zirconium monotelluride in P6̄m2, #187, (0001) plane strained biaxially by +1.5%, remaining dimensions unchanged by DFT (LDA) -> calculated energy band gap 0.00 eV
Bi₄AsO₄I in C2/m, #12 by MACE-MPA-0 (machine-learned potential) -> Voigt–Reuss–Hill shear modulus 26.25 GPa, polycrystalline Young's modulus (Hill) 65.50 GPa
strontium calcium ruthenium oxide SrCaRu₂O₆ in I4̄2m, #121, 4 GPa by DFT-PBEsol -> a 5.380 Å, unit-cell parameter c 7.830 Å, density 6.241 g/cm^3, mean nearest-neighbour distance 2.053 Å, shortest O nearest-neighbour distance 1.957 Å, d_max from O to its first coordination shell 1.961 Å
MgZnAsF in P3m1 by r²SCAN+SOC -> harmonic average of the effective mass of holes over crystal directions 0.710 mₑ
GeBiSb₃Te₇ in P3m1, #156, ε_biax = +0.5% in the (0001) plane by rev-vdW-DF2 -> E_strain 0.331 meV atom⁻¹, half-trace of the in-plane stress tensor (compression negative) 0.342 GPa
Rb2PtC2 in P-3m1, on the lattice of K2PtC2 by DFT (r2SCAN) -> electron effective mass m* 0.32 mₑ
scandium aluminum nitride ScAlN₂ in P3m1, #156, (0001) plane strained biaxially by +3%, remaining dimensions unchanged by hybrid DFT (HSE06) -> calculated energy band gap 4.02 eV
aluminum hafnium carbide Al₄Hf₃C₆ in R3̄m, #166, ε_biax = -2.25% in the (0001) plane by DFT-PBEsol -> volume 11.4 A^3/atom
HgZnSSe in R3m, #160, ε_[0001] = -3.6%, uniaxial by DFT-PBE -> calculated energy band gap 0.00 eV
BiSbTe₃ in C2/m, #12 by DFT (r2SCAN) -> calculated smallest direct gap 0.194 eV
Ge7Si3 in R3m, -0.8% biaxial strain in the (10-10) plane by PET-OMat-S (machine-learned potential) -> volume 22.4 A^3/atom
zirconium tantalum carbide ZrTaC₂ in P4/mmm, #123 by WC+SOC -> electronic density of states near the Fermi level (within about 0.2 eV) 0.289 states/eV per atom, ⟨v_F⟩ 7.307 10⁵ m/s
rubidium lithium copper oxide RbLi₂CuO₂ in I4mm, #107, in the unit cell of KLi₂CuO₂ by DFT-PBEsol -> calculated energy band gap 2.56 eV
Au-Ag-In-Sn compound Au₃Ag₂In₂Sn₂ in Imm2, #44, (100) plane strained biaxially by -2.25%, remaining dimensions unchanged by SevenNet-0 (machine-learned potential) -> E_strain 10.19 meV atom⁻¹, half-trace of the in-plane stress tensor (compression negative) -3.224 GPa
Ag-Cu-Sn compound Ag₃Cu₃Sn₂ in Pmm2, #25 by DFT-PBE -> a 4.610 Å, cell length b 5.885 Å, unit-cell parameter c 5.058 Å, density 9.095 g/cm^3, mean nearest-neighbour distance 2.799 Å
silver tetrathiophosphate in I4̄2m, #121 by DFT (r2SCAN) -> calculated energy band gap 1.42 eV; vs experiment: Ag3PS4 (Pmn21): band gap = 2.43 eV (powder, diffuse reflectance)
CdHgSSe in P3m1, #156, ε_biax = -1% in the (0001) plane by PBE0 -> calculated smallest direct gap 1.206 eV
YInN2 in R-3m by PET-OMAD-S+D3(BJ) (machine-learned potential) -> lowest zone-centre optic mode frequency (negative when imaginary) 128.9 1/cm
Sn₄SeTe₇ in P3m1, #156, in the unit cell of W₄SeTe₇ by rev-vdW-DF2 -> calculated energy band gap 0.00 eV
TiNbCSi in R3m, #160, in the unit cell of HfNbCSi by DFT-PBEsol -> electronic density of states near the Fermi level (within about 0.2 eV) 0.697 states/eV per atom, ⟨v_F⟩ 3.609 10⁵ m/s
sederholmite (nickel(II) selenide) by BLYP -> electronic density of states near the Fermi level (within about 0.2 eV) 0.717 states/eV per atom, ⟨v_F⟩ 3.696 10⁵ m/s
Mo₃ReS₄Te₄ in Pm, #6 by r²SCAN+D3(BJ) -> calculated energy band gap 0.00 eV
TaSiC₂ in R3m, #160 by PET-OMAD-S (machine-learned potential) -> lowest zone-centre optic mode frequency (negative when imaginary) 139.5 1/cm
In3GaSe3S, sheet, +1.2% biaxial strain in its plane by DFT (LDA) -> electron effective mass m* 0.17 mₑ